First-principles data

Task: estimate the r²SCAN result for Mg3CdTe4 (space group P-43m) (-0.5% uniaxial strain along [111]).
Answer: lowest Γ-point phonon frequency excluding acoustic modes (imaginary reported as negative) 45.89 1/cm, average lattice thermal conductivity at 300 K 7.448 W m⁻¹ K⁻¹, phonon thermal conductivity perpendicular to the c-axis at 300 K 7.456 W m⁻¹ K⁻¹, c-axis component of the lattice thermal conductivity tensor at 300 K 7.432 W m⁻¹ K⁻¹ and orientation-averaged phonon thermal conductivity at 300 K for isotopically pure material 7.670 W m⁻¹ K⁻¹

Task: estimate the r²SCAN result for lithium zinc gallium sulfide (LiZn2GaS4) (space group I-42m) (at 15 GPa).
Answer: lowest Γ-point phonon frequency excluding acoustic modes (imaginary reported as negative) 80.90 1/cm, ⟨ε∞⟩ 5.223, zero-frequency electronic refractive index (directional average) 2.285 and refractive index difference ne − no 0.015

Q: What does r²SCAN give for Ca3W2N6 (space group I4/mmm) (-3.6% biaxial strain in the (001) plane, other dimensions held)?
A: The lowest Γ-point phonon frequency excluding acoustic modes (imaginary reported as negative) is 73.77 1/cm.

Task: estimate the SevenNet-l3i5+D3(BJ) (machine-learned potential) result for silver gallium aluminum telluride (AgGa4AlTe8) (space group P-42m).
Answer: lowest Γ-point phonon frequency excluding acoustic modes (imaginary reported as negative) 38.88 1/cm

Task: estimate the PBEsol result for wurtzite AlN (space group P63mc).
Answer: lowest Γ-point phonon frequency excluding acoustic modes (imaginary reported as negative) 235.4 1/cm, average lattice thermal conductivity at 300 K 315.1 W m⁻¹ K⁻¹, phonon thermal conductivity perpendicular to the c-axis at 300 K 326.6 W m⁻¹ K⁻¹, c-axis component of the lattice thermal conductivity tensor at 300 K 292.1 W m⁻¹ K⁻¹ and orientation-averaged phonon thermal conductivity at 300 K for isotopically pure material 315.5 W m⁻¹ K⁻¹
In experiments on AlN (P63mc), the thermal conductivity is 180 W/(m K) (wurtzite, ceramic) and the thermal conductivity is 170 W/(m K) (packaging material).

Q: What does r²SCAN give for ordered GaAs0.5P0.25Sb0.25 (space group I-4)?
A: The lowest Γ-point phonon frequency excluding acoustic modes (imaginary reported as negative) is 78.93 1/cm.

Q: What does MACE-MPA-0 (machine-learned potential) give for ordered Mg0.25Hg0.75S0.5Te0.5 (space group R3m)?
A: The lowest Γ-point phonon frequency excluding acoustic modes (imaginary reported as negative) is 20.73 1/cm.

Q: What does r²SCAN give for InAsO4 (space group Cmcm)?
A: The lowest Γ-point phonon frequency excluding acoustic modes (imaginary reported as negative) is 92.41 1/cm.

Task: estimate the PBEsol result for Cd2GeSe4 (space group I-42m) (+0.8% biaxial strain in the (001) plane).
Answer: lowest Γ-point phonon frequency excluding acoustic modes (imaginary reported as negative) 51.31 1/cm, ⟨ε∞⟩ 7.276 and zero-frequency electronic refractive index (directional average) 2.697

Task: estimate the PBEsol result for intermetallic Zr2TiAu (space group P4/mmm) (-1.6% biaxial strain in the (100) plane).
Answer: lowest Γ-point phonon frequency excluding acoustic modes (imaginary reported as negative) 92.51 1/cm

Q: What does r²SCAN give for intermetallic CaMg2Bi2 (space group P-3m1) (+1.5% biaxial strain in the (0001) plane)?
A: The lowest Γ-point phonon frequency excluding acoustic modes (imaginary reported as negative) is 57.43 1/cm, the average lattice thermal conductivity at 300 K is 4.298 W m⁻¹ K⁻¹, the phonon thermal conductivity perpendicular to the c-axis at 300 K is 4.402 W m⁻¹ K⁻¹, the c-axis component of the lattice thermal conductivity tensor at 300 K is 4.090 W m⁻¹ K⁻¹ and the orientation-averaged phonon thermal conductivity at 300 K for isotopically pure material is 4.322 W m⁻¹ K⁻¹.
Measurements on unstrained CaMg2Bi2 (P-3m1) find a thermal conductivity of 2.91 W/(m K) (polycrystal, 295 K, less the electrons' part, measured total less Wiedemann-Franz electronic part). Measurements on unstrained CaMg2Bi2 (P-3m1) find a thermal conductivity of 2.9 W/(m K) (polycrystal, 302 K, less the electrons' part).

Q: What does PET-MAD-S 1.6 (machine-learned potential) give for barium silver bromide (BaAg2Br8) (space group I422) (remark: doubtful: it relaxed to a cell whose proportions differ from the given one's by over 8%)?
A: The lowest Γ-point phonon frequency excluding acoustic modes (imaginary reported as negative) is 22.37 1/cm.

Q: What does r²SCAN give for pyrite-type N2Si?
A: The lowest Γ-point phonon frequency excluding acoustic modes (imaginary reported as negative) is 418.6 1/cm, the ⟨ε∞⟩ is 5.204, the zero-frequency electronic refractive index (directional average) is 2.281 and the refractive index difference ne − no is 0.000.

Task: estimate the r²SCAN result for barium nickel zinc chloride (BaNiZnCl6) (space group P312).
Answer: lowest Γ-point phonon frequency excluding acoustic modes (imaginary reported as negative) 58.63 1/cm

Task: estimate the LDA result for ordered In0.25Ga0.75P0.5As0.5 (space group P3m1).
Answer: lowest Γ-point phonon frequency excluding acoustic modes (imaginary reported as negative) 46.23 1/cm

Task: estimate the PBEsol result for ordered PbS0.2Se0.4Te0.4 (space group R3m).
Answer: lowest Γ-point phonon frequency excluding acoustic modes (imaginary reported as negative) 30.18 1/cm

Task: estimate the HISS+SOC result for Ba2LuPO6 (space group Fm-3m) (+1.6% biaxial strain in the (001) plane, other dimensions held).
Answer: lowest Γ-point phonon frequency excluding acoustic modes (imaginary reported as negative) 135.6 1/cm

Task: estimate the PBEsol result for ordered ScIn0.5Ga0.5O3 (space group P-3m1) (-2% uniaxial strain along [0001]).
Answer: lowest Γ-point phonon frequency excluding acoustic modes (imaginary reported as negative) 70.09 1/cm

Task: estimate the r²SCAN result for Ba2LuAsO6 (space group Fm-3m).
Answer: lowest Γ-point phonon frequency excluding acoustic modes (imaginary reported as negative) 127.4 1/cm, ⟨ε∞⟩ 4.209, zero-frequency electronic refractive index (directional average) 2.052 and refractive index difference ne − no 0.000

Task: estimate the PBEsol result for strontium gallium oxide (SrGa4O7) (space group C2/c) (+1.6% uniaxial strain along [001]).
Answer: lowest Γ-point phonon frequency excluding acoustic modes (imaginary reported as negative) 72.69 1/cm

Q: What does HSE06 give for L12 Pt3Ti (space group Pm-3m) (+1% uniaxial strain along [111])?
A: The lowest Γ-point phonon frequency excluding acoustic modes (imaginary reported as negative) is 95.03 1/cm.

Q: What does HSE06 give for KLaRbTe4Y (space group P2/m) (-1.6% biaxial strain in the (001) plane)?
A: The lowest Γ-point phonon frequency excluding acoustic modes (imaginary reported as negative) is 46.83 1/cm.

Task: estimate the PBEsol result for CHfNZr (space group I-4m2).
Answer: lowest Γ-point phonon frequency excluding acoustic modes (imaginary reported as negative) 153.9 1/cm, phonon resistivity ρph perpendicular to c at T = 300 K 10.43 μΩ-cm, ρph(300 K) along c 16.39 μΩ-cm, λ 0.394 and conduction-electron mean free path at 300 K 10.39 nm

Task: estimate the HSEsol result for MgCdSe2 (space group P4/mmm).
Answer: lowest Γ-point phonon frequency excluding acoustic modes (imaginary reported as negative) 53.38 1/cm

Task: estimate the PBEsol result for intermetallic Co2HfGa (space group P4/mmm) (+3% biaxial strain in the (001) plane, other dimensions held).
Answer: lowest Γ-point phonon frequency excluding acoustic modes (imaginary reported as negative) 99.54 1/cm

Task: estimate the LDA result for Zn2Si (space group Fm-3m) (+2% biaxial strain in the (001) plane).
Answer: lowest Γ-point phonon frequency excluding acoustic modes (imaginary reported as negative) 128.2 1/cm

Q: What does PET-OMat-S (machine-learned potential) give for hafnium tantalum tungsten carbide (Hf2TaWC4) (space group Cmmm)?
A: The lowest Γ-point phonon frequency excluding acoustic modes (imaginary reported as negative) is 51.30 1/cm.

Task: estimate the r²SCAN result for ordered Ge0.3Si0.7 (space group I-4m2).
Answer: lowest Γ-point phonon frequency excluding acoustic modes (imaginary reported as negative) 82.86 1/cm

Q: What does PBEsol give for ordered Cd0.2Zn0.8S (space group R3m)?
A: The lowest Γ-point phonon frequency excluding acoustic modes (imaginary reported as negative) is 38.36 1/cm, the ⟨ε∞⟩ is 6.160, the zero-frequency electronic refractive index (directional average) is 2.482 and the refractive index difference ne − no is 0.032.
When Cd0.2Zn0.8S (alloy) is measured, the electronic permittivity is 5.1 (infrared reflection).

Q: What does PET-OMat-S (machine-learned potential) give for intermetallic YRuCu (space group Imma) (+2% biaxial strain in the (001) plane, other dimensions held)?
A: The lowest Γ-point phonon frequency excluding acoustic modes (imaginary reported as negative) is 96.66 1/cm.

Task: estimate the PBEsol result for KNbO3 (space group P4mm) (-4.5% uniaxial strain along [001]).
Answer: lowest Γ-point phonon frequency excluding acoustic modes (imaginary reported as negative) -231.3 1/cm

Task: estimate the r²SCAN result for magnesium zinc selenide (MgZn5Se6) (space group P3m1) (on the lattice of MgZn5S6).
Answer: lowest Γ-point phonon frequency excluding acoustic modes (imaginary reported as negative) 17.44 1/cm, ⟨ε∞⟩ 5.960, zero-frequency electronic refractive index (directional average) 2.441 and refractive index difference ne − no -0.016